First-principles data

At the HSE12 level, BaCuGe3 (I4mm) shows a compression modulus of 64 GPa. At the r²SCAN level, Fr2PIBr4 (I4mm, #107) shows a static k value of 8.7. At the AM05 level, SrVF6 (R-3m) shows a highest spin magnetic moment among all atomic sites of 0.938 μB. According to HISS, NaAlSe2 (C2/c, #15) (under biaxial strain of +1.6% in the (001) plane) (remark: without LO-TO splitting) has a highest-frequency Γ mode without LO–TO splitting of 439 cm^-1. According to HSE06, Nb3IrPt2 (P4/mmm, #123) has a N(E) within ~0.2 eV of EF of 0.544 states/eV per atom. According to r²SCAN, CaYPt4In2 (P-6m2, #187) has an electrical resistivity at 300 K of 16.7 μΩ cm. At the r2SCAN+D3(BJ)-ATM level, Cs2MoF5 (P4/mmm) (-1.5% biaxial strain in the (001) plane) (remark: not the ground state) shows a V/N of 22.0 Å³ per atom. According to HSE06, Ta6CuSn (Pm-3, #200) (remark: doubtful: the average over energy may be far from the value at the Fermi level itself, and can even change the other way) has a N(E) within ~0.2 eV of EF of 0.979 states/eV per atom. According to PBEsol on HSE06 bands + spin-orbit coupling, AlB2N3 (P3m1) has a 300 K ab-plane hole mobility μh of 56.47 cm² V⁻¹ s⁻¹, a hole mobility μh along [001] at room temperature of 9.211 cm² V⁻¹ s⁻¹, a 300 K mobility of holes in the loading direction of 56.47 cm² V⁻¹ s⁻¹ and a 300 K mobility of holes averaged over directions perpendicular to the stress of 32.84 cm² V⁻¹ s⁻¹. According to WC, Mn3ZnC (Pm-3m) has a N(E) within ~0.2 eV of EF of 0.623 states/eV per atom, a spin polarisation near the Fermi level of -56.05 % and a highest spin magnetic moment among all atomic sites of 2.362 μB. When it is measured, the ordered moment is 1.3 μB (powder, for Mn, 295 K, neutron diffraction). According to r²SCAN, FeRu3Pt4 (I4/mmm, #139) (remark: not the ground state; doubtful) has a V/N of 14.4 Å³ per atom. According to HISS, CoSi (Immm, #71) has a V/N of 10.9 Å³ per atom. At the rVV10 level, W2TiMoSe8 (Pmm2, #25) shows a V/N of 21.7 Å³ per atom. At the r²SCAN level, V4Au (I4/m) shows a volumetric mass density of 9.543 g/cm^3, a ⟨dNN⟩ of 2.579 Å, an a of 6.655 Å, a lattice constant c of 3.149 Å and an average distance from the V site to its 14 nearest neighbors of 2.798 Å. At the r²SCAN level, SrGe4Se2S3 (Immm, #71) shows a volumetric mass density of 4.642 g/cm^3, a ⟨dNN⟩ of 2.742 Å, an a of 3.981 Å, a lattice constant b of 5.647 Å, a lattice constant c of 20.12 Å and an average distance from the Ge site to its 6 nearest neighbors of 2.799 Å. According to LDA, Mg2BeCd3Te6 (P3m1, #156) has a directionally averaged hole effective mass (harmonic mean) of 0.252 mₑ.